{"compound": "Al2NP", "space_group": "R3m", "system": "(11-20) surface, 3.5 Å film", "method": "vdW-DF", "remark": "doubtful: it includes the strain energy of another functional's geometry", "E_surf [J/m2]": 0.55}
{"compound": "In2AlGaAs3Sb", "space_group": "Pm", "method": "DFT-r2SCAN", "cell volume per atom [Å^3/atom]": 27.1}
{"compound": "Co3NiFe8", "space_group": "Pm-3m", "method": "RPBE", "density of states within about 0.4 eV of the Fermi energy [states/eV per atom]": 0.852, "electron spin polarization in an energy window around EF [%]": -57.95, "largest atomic spin magnetic moment [μB]": 2.710}
{"compound": "SnSiO4", "space_group": "C2, no. 5", "method": "DFT-PBE", "cell volume per atom [Å^3/atom]": 19.5}
{"compound": "Al5GaSb2As4", "space_group": "P3m1", "method": "DFT-PBEsol", "density [g/cm3]": 4.148, "mean NN distance [angstrom]": 2.493, "unit cell dimension a [angstrom]": 4.130, "lattice parameter c [angstrom]": 20.27, "average distance between Ga and its 4 nearest neighbours [angstrom]": 2.501, "average distance between Al and its 4 nearest neighbours [angstrom]": 2.539}
{"compound": "Y4Ni3PtSb4", "space_group": "P-43m, no. 215", "method": "DFT-PBE", "formation energy from the elements [eV per atom]": -0.97}
{"compound": "HfTiSi4", "space_group": "Amm2, no. 38", "method": "MACE-MPA-0 (machine-learned potential)", "Voigt–Reuss–Hill shear modulus [GPa]": 108.1, "polycrystalline Young's modulus (Hill) [GPa]": 261.6}
{"compound": "zircon-type LaVO4(110) surface", "system": "7.9 Å slab", "experiment": "bulk LaVO4 (monoclinic monazite, P21/c): band gap = 3.5 eV (powder)", "method": "DFT-HSE06", "calculated band gap [eV]": 4.37}
{"compound": "MoTe2", "system": "neutral Mo_Te defect in a sheet, 36-atom cell, Mo-rich growth conditions", "method": "PET-OMat-S (machine-learned potential)", "E_f [eV]": 3.73}
{"compound": "Li2TiWO6", "space_group": "R3, no. 146", "system": "vanadium replacing W, substitution level 1/4", "method": "DFT-PBE", "remark": "doubtful", "total spin moment per cell [μB]": 0.942, "largest atomic spin magnetic moment [μB]": 0.120}
{"compound": "Mg2ZnO3", "space_group": "C2/m, no. 12", "system": "neutral V_O defect (next to 3 Mg and 3 Zn), biaxial ε∥ = -1% in (11-20) ({110} in cubic indices), 24 atoms/cell, μi from the pure elements", "method": "PBE+D3(BJ)", "remark": "doubtful: it includes the strain energy of another functional's geometry", "E_f [eV]": 5.25}
{"compound": "GeSi3C", "space_group": "Cm", "system": "(010) surface, 3.5 Å film", "method": "DFT-r2SCAN", "remark": "doubtful: it includes the strain energy of another functional's geometry", "E_surf [J/m2]": 1.04}
{"compound": "PbSiGe2", "space_group": "R3m", "system": "(11-20) surface, 4.2 Å film", "method": "DFT-PBEsol", "mean NN distance [angstrom]": 2.470, "geometric slab thickness excluding atomic radii [angstrom]": 3.074, "minimum atomic pair distance r_min [angstrom]": 2.376}
{"compound": "TaN", "system": "(11-20) film, roughly 7 Å in thickness, outermost Ta sites occupied by V", "method": "DFT-PBE", "electron work function [eV]": 3.68}
{"compound": "L12 MgAg3(111) surface", "system": "9.4 Å slab", "method": "revPBE", "remark": "doubtful: it includes the strain energy of another functional's geometry", "E_surf [J/m2]": 0.67}
{"compound": "TiPtSi2", "space_group": "Pmn21", "system": "(100) surface, 4.0 Å film", "method": "DFT-PBE", "remark": "doubtful: it includes the strain energy of another functional's geometry", "E_surf [J/m2]": 1.11}